{"formula": "Mn2Ag2AlS6", "sg": "C2/m", "xc": "HSE06", "calculated band gap [eV]": 0.00}
{"formula": "Mo2TiSe3Te3", "sg": "Cm", "xc": "SCAN+rVV10", "calculated band gap [eV]": 0.00}
{"formula": "FrLi2As", "sg": "Pmmn", "case": "(010) surface, 7.0-Å-thick slab", "xc": "HSE06", "calculated band gap [eV]": 1.13}
{"formula": "EuAuAs", "sg": "P63/mmc", "case": "(11-20) surface, 8.8 Å film", "xc": "HISS", "remark": "doubtful", "calculated band gap [eV]": 0.40, "expt.": "bulk EuAuAs (P63/mmc): band gap 0 eV (metallic, no gap)"}
{"formula": "Pt5Ge", "sg": "C2/m", "xc": "PBEsol", "calculated band gap [eV]": 0.00}
{"formula": "Pt2Te", "sg": "P63/mmc", "case": "(10-11) surface, 12.6-Å-thick slab", "xc": "HSE06", "calculated band gap [eV]": 0.00}
{"formula": "Ga5As2Sb3", "sg": "I-4m2", "xc": "GAM", "remark": "doubtful: the gap is so narrow that the bands may be crossed or inverted", "calculated band gap [eV]": 0.12}
{"formula": "Mg4MnSTe4", "sg": "I-4", "case": "(100) surface, 14.7-Å-thick slab", "xc": "HISS", "calculated band gap [eV]": 2.00}